Computed values

## In2BiSe in P4/mmm
HISS results
remark: without LO-TO splitting
ω_max(Γ): 144 cm-1

## Be2Cd3S4Te in R3m, #160
r2SCAN results
m_h* (harmonic average over directions): 0.404 m0

## CaLaAuSSe2 in Cmcm
GAM results
cell volume per atom: 26.6 Å³ per atom

## BiLaO3 in P-3m1, #164, on the lattice of YBiO3
rSCAN results
remark: doubtful
effective mass of electrons: 0.82 m0

## AgCuF2Pb2S2 in P-4m2, #115
r2SCAN results
cell parameter a: 3.998 Å
lattice parameter c: 9.053 Å
mass per unit volume: 7.895 g/cc
average nearest-neighbor distance: 2.542 Å

## InLaSbSe4Tl in P2/m, #10
r2SCAN results
⟨d_NN⟩ (Sb site, 6-fold coordination): 2.916 Å

## InN2STi4 in P-6m2, #187, +1.2% biaxial strain in the (11-20) plane
WC results
calculated electronic band gap: 0.00 eV

## CoSiTa in R-3m, #166
r2SCAN results
formation enthalpy: -0.15 eV atom⁻¹

## AgBiCa2Se4 in P2/m, #10
optPBE-vdW results
remark: doubtful
effective mass of electrons: 0.26 m0

## As8Hf3Sc5 in R-3m, #166
SevenNet-l3i5 (machine-learned potential) results
c44: 46.27 GPa
Poisson's ratio ν_H in the Hill approximation: 0.302
polycrystalline longitudinal elastic wave velocity v_l: 4.630 km s⁻¹
v_t (polycrystal): 2.464 km s⁻¹
θ_D^el: 300.2 K

## Ni5Ti in C2/m, #12
vdW-DF-cx results
density of states within about 0.2 eV of the Fermi energy: 1.063 states/eV per atom

## AgCoIrTi in P4_222, #93
N12 results
density of states within about 0.4 eV of the Fermi energy: 0.872 states/eV per atom
spin polarisation near the Fermi level: -40.39 %
maximum spin magnetic moment on a single atom: 0.963 μ_B

## Ag2Br6Ti in R-3, #148
rev-vdW-DF2 results
remark: doubtful
m_h* (harmonic average over directions): 1.385 m0

## Co3Cr5 in Cmmm, #65
LDA results
magnetization M: 0.13 μB per atom

## MnNi3 in I4/mmm
PBEsol+DMFT results
largest long-lived d-shell local moment in the paramagnetic state: 3.292 μ_B
largest instantaneous d-shell magnetic moment: 3.506 μ_B

## Ba2KRbSb2 in P-6m2, #187
r2SCAN results
effective mass of electrons: 0.32 m0

## platinum(II) sulfide in P4_2/m, #84, +0.75% shear strain between [100] and [001]
PBEsol results
calculated electronic band gap: 0.22 eV
measured: unstrained PtS (P42/mmc): optical gap = 1.4 eV (at an unstated temperature, by diffuse reflectance)

## KBrCl6 in C2/m
r2SCAN results
minimum first-shell distance around Cl: 2.017 Å
first-shell Cl bond distance (max.): 2.401 Å

## C2O6P2S2 in C2/c, #15, at 6 GPa
HSE06+D3(BJ) results
calculated minimum direct band gap: 2.765 eV
m_h* (harmonic average over directions): 0.972 m0

## CuScO2 in Fdd2
MACE-MPA-0 (machine-learned potential) results
cell volume per atom: 16.4 Å³ per atom
measured: CuScO2 (P63/mmc): volume = 12.78 Å³/atom (11 K, diffraction)

## PtRh5TaTi in Pmm2, #25
HSE06 results
lowest optical phonon frequency at Γ (imaginary shown as negative): 115.9 cm-1

## Ba2CoAl in R3m
LDA results
cell volume per atom: 32.2 Å³ per atom

## RuFeNi4 in Pmmm
PBEsol results
formation enthalpy: 0.02 eV atom⁻¹

## SeV2 in P4/nmm, #129
r2SCAN+D3(BJ) results
calculated electronic band gap: 0.00 eV